formula	space group	case	functional	remark	result	measured
monoclinic ordered Zr0.25Ti1.75N	Cm	-	DFT (r2SCAN)	doubtful: it includes the strain energy of another functional's geometry	ΔEf -1.43 eV/atom	-
trigonal ordered Ga0.5Al0.5N	P3m1	-	DFT (r2SCAN)	-	lowest q = 0 optical phonon frequency ν_opt (minus sign if imaginary) 191.5 cm-1	-
Hf3Ti3C4	P3m1	at 8 GPa	DFT (PBEsol)	-	average volume per atom 12.9 Å^3/atom	-
GeBi2Te4	-	sheet, +2% uniaxial strain along a shortest lattice vector, other dimensions held	PBE0@PBE	doubtful	ionization potential 5.24 eV	-
monoclinic Ti3SiSe8	C2/m	-	DFT (r2SCAN)	-	near-Fermi-level density of states (DOS, window half-width ≈ 0.4 eV) 0.280 states/eV per atom	-
monoclinic AlZnRe2Mo2	Cm	+3.6% biaxial strain in the (100) plane	DFT (r2SCAN)	-	calculated bandgap 0.00 eV	-
orthorhombic MnGe3S2Se2	Imm2	+1.5% biaxial strain in the (001) plane	DFT (PBE)	-	largest on-site spin moment 4.329 μ_B; energy difference ΔE with respect to the unstrained lattice 4.128 meV per atom; half-trace of the in-plane stress tensor (compression negative) 2.168 GPa	-
α-GeSe	Pnma	-1% biaxial strain in the (100) plane	rev-vdW-DF2	-	longest Ge bond length in the first coordination shell 2.603 Å; out-of-plane strain normal to (100) 0.312 %	-
hexagonal MoSeTe	P63mc	-	MACE-MPA-0+D3(BJ) (machine-learned potential)	-	lowest q = 0 optical phonon frequency ν_opt (minus sign if imaginary) 21.10 cm-1	-
4H-SiC	P63mc	+0.8% uniaxial strain along [1-100]	PW91	-	average volume per atom 10.6 Å^3/atom	unstrained SiC (24-layer polytype, R3m): volume 10.37 Å³/atom (diffraction)
NbFeSb	F-43m	-	WC	-	average volume per atom 17.0 Å^3/atom	-
monoclinic Hf5ZrC6	C2/m	-	DFT (r2SCAN)	-	ΔEf -1.16 eV/atom	-
Si7Ge	P-43m	-	DFT (PBE)	-	bulk elastic modulus 85 GPa	-
monoclinic ordered InP0.5As0.5	Cm	-	DFT (PBEsol)	-	density ρ 5.203 g/cc; mean distance to the closest neighbouring atom 2.569 Å; a-axis length 14.03 Å; b lattice parameter 4.233 Å; unit-cell parameter c 7.327 Å; β (conventional cell) 100.1 degrees	-
CaGe6N8	Imm2	-	DFT (PBE)	doubtful	effective mass of electrons 0.72 m0	-
hexagonal ZnSc2SiO6	P-6m2	-	DFT (PBEsol)	-	ΔEf -2.73 eV/atom	-